First-principles data

## tetragonal NaLiCu₂Se₂ (P4mm)
WC results
B_0: 42 GPa

## Ba3Nb2SnO9 (P4/mmm)
MACE-MPA-0 (machine-learned potential) results
B_0: 130 GPa

## Sc2Ge2Se5 (P-3m1)
LDA results
B_0: 45 GPa

## monoclinic Fe₂PtNi₂ (Cm)
MACE-MPA-0 (machine-learned potential) results
B_0: 187 GPa

## monoclinic In₃PAsSb (Cm)
MACE-MPA-0 (machine-learned potential) results
B_0: 50 GPa

## rhombohedral Rb₃AuO₂ (R3̄c)
MACE-MPA-0+D3(BJ) (machine-learned potential) results
B_0: 29 GPa

## Sr3FeWO7 (I4mm)
SevenNet-l3i5 (machine-learned potential) results
B_0: 112 GPa

## WZ AlAs
RPBE results
B_0: 64 GPa
experimental value: AlAs (zincblende, F-43m): bulk modulus = 77 GPa

## cubic Co₃NiTi₄ (Im3̄m)
PET-OMat-S (machine-learned potential) results
B_0: 151 GPa

## monoclinic Y₄As₃F₃ (P2/m)
SevenNet-0 (machine-learned potential) results
B_0: 67 GPa

## tetragonal BAlP₂ (P4̄m2)
r2SCAN results
B_0: 117 GPa

## hexagonal ordered Si₀.₅Ge₀.₅ (P6̄m2)
PBE results
B_0: 74 GPa

## LiAu3 (Pm-3m)
PBEsol results
B_0: 130 GPa

## cubic ScRh (Pm3̄m), using the YRh cell parameters
PET-OMat-S (machine-learned potential) results
B_0: 59 GPa

## Nb6AlP (Pm-3)
PET-OMAD-S (machine-learned potential) results
B_0: 155 GPa

## cubic perovskite MgTiO₃
PBEsol results
B_0: 194 GPa
experimental value: MgTiO3 (R-3): bulk modulus = 161 GPa (single crystal, high-pressure single-crystal X-ray diffraction)

## tetragonal Sr₂HfNbO₆ (P4/mmm)
SevenNet-l3i5 (machine-learned potential) results
B_0: 165 GPa

## trigonal ordered In₀.₅Al₀.₅N (P3m1)
SevenNet-l3i5 (machine-learned potential) results
B_0: 148 GPa

## CoIn2Ni (P4/mmm)
MACE-MPA-0 (machine-learned potential) results
B_0: 122 GPa

## GaN (P63/mmc), at 10 GPa
LDA results
B_0: 232 GPa
experimental value: GaN (P63mc) at ambient pressure: bulk modulus = 202.4 GPa (experimental value quoted from Tsuchiya et al.)

## MgPbSSe (R3m)
SevenNet-0 (machine-learned potential) results
B_0: 59 GPa

## orthorhombic Fe₂Pt₃Ni₃ (Pmm2)
EAM (force field) results
B_0: 189 GPa

## trigonal Cu₃In₂GaO₆ (P3̄m1)
PBEsol+U results
B_0: 134 GPa

## hexagonal CrHI (P6₃/mmc)
SevenNet-0 (machine-learned potential) results
B_0: 31 GPa